[r²SCAN] Hf2NbWO8 (P1), superlattice, 1/1 stacking (remark: doubtful): DOS near E_F (about ±0.4 eV) = 0.340 states/eV per atom
[GGA-PBEsol] nickel (Fm-3m): DOS near E_F (about ±0.4 eV) = 1.561 states/eV per atom, electron spin polarization in an energy window around E_F = -69.76 %, maximum atom-resolved spin moment = 0.673 μB [lab value: ordered moment = 0.6 μB (for Ni, reduced to saturation at 0 K)]
[GGA-PBEsol] HfCo2Ge (P4/mmm): DOS near E_F (about ±0.4 eV) = 0.806 states/eV per atom
[LDA] TiSnS2TeSe (P3m1), superlattice, 2/2 stacking: DOS near E_F (about ±0.4 eV) = 0.353 states/eV per atom
[PBE+D3(BJ)] NbWS2Se2 (Pm), superlattice, 1/1 stacking: DOS near E_F (about ±0.4 eV) = 0.367 states/eV per atom
[rSCAN] Ti2TaNbCu4 (P4/mmm) (remark: doubtful): DOS near E_F (about ±0.4 eV) = 0.947 states/eV per atom
[GGA-PBEsol] Fe2PdNi (P4/mmm): DOS near E_F (about ±0.4 eV) = 0.720 states/eV per atom, electron spin polarization in an energy window around E_F = -47.33 %, maximum atom-resolved spin moment = 2.800 μB
[GGA-PBEsol] Hf3ZrC2N2 (Pm): DOS near E_F (about ±0.4 eV) = 0.234 states/eV per atom
[GGA-PBE] diamond-cubic Ge (Fd-3m): DOS near E_F (about ±0.4 eV) = 0.037 states/eV per atom
[LDA] TaSiC2 (I-42d): DOS near E_F (about ±0.4 eV) = 0.471 states/eV per atom
[LDA] CoCu (P-3m1): DOS near E_F (about ±0.4 eV) = 0.650 states/eV per atom, electron spin polarization in an energy window around E_F = -50.19 %, maximum atom-resolved spin moment = 1.665 μB
[GGA-PBE] cubic Laves phase CaIr2: DOS near E_F (about ±0.4 eV) = 0.898 states/eV per atom
[rSCAN] Fe2CoPt3Rh2 (Pmm2): DOS near E_F (about ±0.4 eV) = 0.707 states/eV per atom, electron spin polarization in an energy window around E_F = -7.73 %, maximum atom-resolved spin moment = 3.371 μB
[r²SCAN] PtAu (P4/mmm), superlattice, 1/1 stacking (remark: doubtful): DOS near E_F (about ±0.4 eV) = 0.743 states/eV per atom
[SCAN] Sr2TaSnO6 (P4/mmm): DOS near E_F (about ±0.4 eV) = 0.243 states/eV per atom
[LDA] Pd4SnPbGe2 (P21), 2 + 2 superlattice: DOS near E_F (about ±0.4 eV) = 0.284 states/eV per atom
[SCAN] C15 ZrFe2 (Fd-3m): DOS near E_F (about ±0.4 eV) = 0.624 states/eV per atom, electron spin polarization in an energy window around E_F = -13.85 %, maximum atom-resolved spin moment = 2.166 μB [lab value: ordered moment = 2.11 μB (for Fe, leaving out a diffuse negative magnetisation, at 4.2 K, by polarised neutron diffraction, on a single crystal)]
[vdW-DF-cx] ZrTiN2 (P4/mmm), superlattice, 1/1 stacking: DOS near E_F (about ±0.4 eV) = 0.425 states/eV per atom
[LDA] HfTiSe2TeS (P3m1), superlattice, 2/2 stacking (remark: doubtful): DOS near E_F (about ±0.4 eV) = 0.310 states/eV per atom
[GGA-PBE] copper indium oxide (P3m1): DOS near E_F (about ±0.4 eV) = 0.377 states/eV per atom
[r²SCAN] In3NPAs (P3m1): DOS near E_F (about ±0.4 eV) = 0.102 states/eV per atom
[GGA-PBE] PrSbTe (P4/nmm): DOS near E_F (about ±0.4 eV) = 2.645 states/eV per atom, electron spin polarization in an energy window around E_F = 90.77 %, maximum atom-resolved spin moment = 1.976 μB
[r²SCAN] La2Pt2SiGe (Imm2), superlattice, 1/1 stacking: DOS near E_F (about ±0.4 eV) = 0.594 states/eV per atom
[GGA-PBEsol] HfWS2Se2 (P3m1), superlattice, 1/1 stacking: DOS near E_F (about ±0.4 eV) = 0.212 states/eV per atom